Calculated properties

DFT (PBE) run on Pb2ZrHfO6 [Cm] finished: unit cell dimension a = 5.975 Å, unit-cell edge length b = 5.905 Å, unit cell dimension c = 8.407 Å, mass per unit volume = 8.735 g/cc, mean nearest-neighbour distance = 2.124 Å, cell angle beta (conventional cell) = 90.96 degrees
DFT (PBE) run on ZrTi2N3 [P-3m1], +0.75% uniaxial strain along [0001] finished: unit cell dimension a = 3.085 Å, unit cell dimension c = 7.623 Å, mass per unit volume = 6.054 g/cc, mean nearest-neighbour distance = 2.169 Å, shortest N–neighbor distance in the first coordination shell = 2.150 Å, maximum first-shell bond length around nitrogen = 2.263 Å
DFT (PBE) run on Ir11Ni [P-6m2], +2.4% uniaxial strain along [1-100] finished: unit cell dimension a = 2.782 Å, unit cell dimension c = 26.27 Å, mass per unit volume = 20.79 g/cc, mean nearest-neighbour distance = 2.689 Å, shortest Ir–neighbor distance in the first coordination shell = 2.592 Å, maximum first-shell bond length around iridium = 2.782 Å
DFT (PBE) run on monoclinic Mn4Co4PbSi3 [Pm] finished: unit cell dimension a = 5.865 Å, unit-cell edge length b = 3.756 Å, unit cell dimension c = 7.181 Å, cell angle beta (conventional cell) = 93.20 degrees
PBE+U run on monoclinic AuFeZr2F11 [C2/m] finished: unit cell dimension a = 9.630 Å, unit-cell edge length b = 6.897 Å, unit cell dimension c = 7.955 Å, cell angle beta (conventional cell) = 116.5 degrees
DFT (PBEsol) run on monoclinic PdP2 [C2/c] finished: unit cell dimension a = 6.777 Å, unit-cell edge length b = 5.846 Å, unit cell dimension c = 5.855 Å, mass per unit volume = 5.685 g/cc, mean nearest-neighbour distance = 2.250 Å, cell angle beta (conventional cell) = 122.0 degrees [lab value: density 5.631 g/cm³ (monoclinic, single crystal, X-ray density, single-crystal X-ray diffraction)]
DFT (PBEsol) run on tetragonal FePt2Ni [P4/mmm], +1% biaxial strain in the (110) plane finished: unit cell dimension a = 3.816 Å, unit cell dimension c = 3.669 Å, mass per unit volume = 15.69 g/cc, mean nearest-neighbour distance = 2.647 Å, shortest Pt–neighbor distance in the first coordination shell = 2.647 Å, maximum first-shell bond length around platinum = 2.721 Å [lab value: unstrained FePt2Ni (ferronickelplatinum, P4/mmm): a = 3.871, c = 3.635 Å, density 15.39 g/cm³ (calculated from X-ray cell)]
DFT (PBE) run on CsHSO4 [P21/c], -1.5% biaxial strain in the (100) plane finished: unit cell dimension a = 8.452 Å, unit-cell edge length b = 5.895 Å, unit cell dimension c = 11.14 Å, mass per unit volume = 3.153 g/cc, mean nearest-neighbour distance = 1.584 Å, shortest O–neighbor distance in the first coordination shell = 1.031 Å [lab value: CsHSO4 (P21/c): a = 7.781, b = 8.147, c = 7.722 Å (single crystal, single-crystal X-ray diffraction, on the paper's own axes); unstrained CsHSO4 (P21/c): density 3.352 g/cm³ (289 K)]
DFT (r2SCAN) run on trigonal SnSi5 [P3m1], +1.2% biaxial strain in the (0001) plane finished: unit cell dimension a = 4.023 Å, unit cell dimension c = 9.734 Å, mass per unit volume = 3.153 g/cc, mean nearest-neighbour distance = 2.393 Å, shortest Si–neighbor distance in the first coordination shell = 2.342 Å, maximum first-shell bond length around silicon = 2.600 Å
DFT (PBEsol) run on Fe3Ni2 [C2/m] finished: unit cell dimension a = 11.49 Å, unit-cell edge length b = 3.971 Å, unit cell dimension c = 2.421 Å, mass per unit volume = 8.680 g/cc, mean nearest-neighbour distance = 2.400 Å, cell angle beta (conventional cell) = 99.23 degrees
DFT (PBE) run on orthorhombic PbSiGe6 [Amm2], -0.8% uniaxial strain along [010] finished: unit cell dimension a = 4.152 Å, unit-cell edge length b = 8.265 Å, unit cell dimension c = 11.87 Å, mass per unit volume = 5.470 g/cc, mean nearest-neighbour distance = 2.519 Å, shortest Si–neighbor distance in the first coordination shell = 2.518 Å
DFT (PBEsol) run on GeSi2 [Cm], +1.5% biaxial strain in the (001) plane finished: unit cell dimension a = 20.31 Å, unit-cell edge length b = 3.961 Å, unit cell dimension c = 6.711 Å, mass per unit volume = 3.334 g/cc, mean nearest-neighbour distance = 2.386 Å, shortest Ge–neighbor distance in the first coordination shell = 2.404 Å
DFT (r2SCAN) run on V2S3Se, 2D slab finished: unit cell dimension a = 3.224 Å, unit-cell edge length b = 5.582 Å, mean nearest-neighbour distance = 2.379 Å, thickness excluding van der Waals radii = 3.124 Å, shortest V–neighbor distance in the first coordination shell = 2.352 Å, maximum first-shell bond length around vanadium = 2.500 Å
DFT (PBE) run on orthorhombic CoCrO4 [Cmcm] finished: unit cell dimension a = 5.563 Å, unit-cell edge length b = 8.303 Å, unit cell dimension c = 6.139 Å, mass per unit volume = 4.098 g/cc, mean nearest-neighbour distance = 1.721 Å, shortest Cr–neighbor distance in the first coordination shell = 1.636 Å [lab value: a = 5.524, b = 8.308 Å (powder, X-ray diffraction, on the paper's own axes); CoCrO4 (phase not stated): density 4 g/cm³ (298 K)]
DFT (PBE) run on tetragonal TmFe4Al8 [I4/mmm] finished: unit cell dimension a = 8.669 Å, unit cell dimension c = 5.014 Å [lab value: a = 8.695, c = 5.015 Å (CeMn4Al8 type)]
DFT (r2SCAN) run on orthorhombic ZrTi3N4 [Cmmm], -1.6% biaxial strain in the (001) plane finished: unit cell dimension a = 6.036 Å, unit-cell edge length b = 8.532 Å, unit cell dimension c = 3.104 Å, mass per unit volume = 6.044 g/cc, mean nearest-neighbour distance = 2.116 Å, shortest Ti–neighbor distance in the first coordination shell = 2.078 Å
DFT (PBEsol) run on orthorhombic AuAg3 [Pmmn], +1.2% uniaxial strain along [010] finished: unit cell dimension a = 2.839 Å, unit-cell edge length b = 9.545 Å, unit cell dimension c = 4.957 Å, mass per unit volume = 12.87 g/cc, mean nearest-neighbour distance = 2.839 Å, shortest Ag–neighbor distance in the first coordination shell = 2.839 Å
DFT (PBEsol) run on tetragonal YNbO4 [I-4m2], +2% uniaxial strain along [110] finished: unit cell dimension a = 4.009 Å, unit cell dimension c = 10.88 Å, mass per unit volume = 4.669 g/cc, mean nearest-neighbour distance = 2.009 Å, shortest Y–neighbor distance in the first coordination shell = 2.146 Å, maximum first-shell bond length around yttrium = 2.146 Å [lab value: unstrained YNbO4 (C2/c): density 5.52 g/cm³]
DFT (PBE) run on anti-Ruddlesden–Popper Ca4As2O [I4/mmm] finished: unit cell dimension a = 4.566 Å, unit cell dimension c = 15.49 Å, mass per unit volume = 3.353 g/cc, mean nearest-neighbour distance = 2.585 Å [lab value: a = 4.537 Å]
DFT (PBE) run on rhombohedral InAlSb2 [R3m], -2% uniaxial strain along [0001] finished: unit cell dimension a = 4.566 Å, unit cell dimension c = 21.83 Å, mass per unit volume = 4.870 g/cc, mean nearest-neighbour distance = 2.725 Å, shortest In–neighbor distance in the first coordination shell = 2.817 Å, maximum first-shell bond length around indium = 2.840 Å
DFT (PBEsol) run on rhombohedral FePtNi2 [R-3m], +0.5% uniaxial strain along [0001] finished: unit cell dimension a = 2.603 Å, unit cell dimension c = 24.76 Å, mass per unit volume = 12.62 g/cc, mean nearest-neighbour distance = 2.488 Å, shortest Ni–neighbor distance in the first coordination shell = 2.449 Å, maximum first-shell bond length around nickel = 2.658 Å
DFT (PBEsol) run on monoclinic NdTaO4 [P2/c], +2% biaxial strain in the (010) plane finished: unit cell dimension a = 5.312 Å, unit-cell edge length b = 5.431 Å, unit cell dimension c = 5.491 Å, mass per unit volume = 8.221 g/cc, mean nearest-neighbour distance = 2.009 Å, shortest Ta–neighbor distance in the first coordination shell = 1.883 Å [lab value: NdTaO4 (P2/c): a = 5.24 Å (on the paper's own axes)]
DFT (PBE) run on CuInAl [Amm2], +1% uniaxial strain along [100] finished: unit cell dimension a = 9.139 Å, unit-cell edge length b = 5.117 Å, unit cell dimension c = 9.089 Å, mass per unit volume = 6.418 g/cc, mean nearest-neighbour distance = 2.666 Å, shortest Cu–neighbor distance in the first coordination shell = 2.558 Å
DFT (PBE) run on Mg3P2 [Pn-3m], +1.5% biaxial strain in the (111) plane finished: unit cell dimension a = 6.064 Å, mass per unit volume = 2.010 g/cc, mean nearest-neighbour distance = 2.607 Å, shortest P–neighbor distance in the first coordination shell = 2.603 Å, maximum first-shell bond length around phosphorus = 2.644 Å, (111) out-of-plane strain = -0.851 % [lab value: unstrained Mg3P2 (Ia-3): density 2.055 g/cm³; unstrained Mg3P2 (Pn-3m): a = 5.92 Å (diffraction)]